1. C3H12AlN (R3m): HSE06+D3(BJ) calculated electronic band gap 6.71 eV
2. Ta2Pd2GeSi (Pmc2_1, no. 26): PET-OMat-S (machine-learned potential) formation enthalpy -0.52 eV/atom
3. CaCoNiSn2 (I-4m2, no. 119): r2SCAN magnetic moment 0.27 μ_B/atom
4. MnCo3Al2 (P-3m1), -1.5% uniaxial strain along [0001]: r2SCAN magnetic moment 0.73 μ_B/atom
5. Ni2RhAl5 (P2, no. 3): PBEsol electronic DOS in a window of about ±0.2 eV centered on the Fermi energy 0.337 states/eV per atom
6. Zr4C2PSe (P-6m2, no. 187): HSE06 cell volume per atom 15.9 Å³ per atom
7. Pt3AgIn2 (P4/mmm, no. 123): PET-OMAD-S (machine-learned potential) bulk modulus K 161 GPa
8. calcium metatantalate (CaTa2O6) (C2/m, no. 12): vdW-DF-C09 cell volume per atom 13.6 Å³ per atom [expt.: CaTa2O6 (Pnma): volume = 12.41 Å³/atom (diffraction)]